Simulation summary

Task: estimate the PBEsol ΔSCF, scaled to measurement result for lutetium stannate (space group #227).
Answer: estimated lowest 4f→5d absorption energy of Ce³⁺ 3.14 eV

Q: What does HSE give for PtB$_{26}$N$_{27}$ (space group #1)?
A: The theoretical VBM–CBM gap is 1.9 eV.

Q: What does r²SCAN give for the Na-Pt-Ga compound Na$_2$Pt$_3$Ga$_5$ (space group #72)?
A: The shear elastic modulus is 31 GPa and the Young's modulus is 83 GPa.

Q: What does r2SCAN+rVV10 give for Ag$_2$ZnGeTe$_4$ (space group #82)?
A: The Wulff shape elongation is 1.05, the equilibrium morphology flatness is 1, the Wulff-averaged surface energy is 0.435 J/m^2, the formation energy at a particle size of 5 nm is -0.077 eV atom⁻¹ and the particle sphericity from the Wulff construction is 0.93.

Task: estimate the r²SCAN result for the (102) surface plane of copper mercury selenide CuHgSe$_2$ (space group #122).
Answer: surface energy per unit area 0.3 J/m^2

Q: What does r²SCAN give for the titanium cobalt phosphide Ti$_2$Co$_{12}$P$_7$ (space group #174)?
A: The shear elastic modulus is 112 GPa and the Young's modulus is 290 GPa.

Task: estimate the r²SCAN result for the scandium manganese phosphide ScMn$_4$P$_2$ (space group #136).
Answer: volume per atom 14 Å3/atom

Q: What does r²SCAN give for the copper cadmium gallium sulfide CuCdGaS$_3$ (space group #8)?
A: The D$_{calc}$ is 4.58 g/cm³, the E$_{hull}$ (compound itself excluded from the hull) is 28 meV atom⁻¹ and the cohesive energy is 3.48 eV atom⁻¹.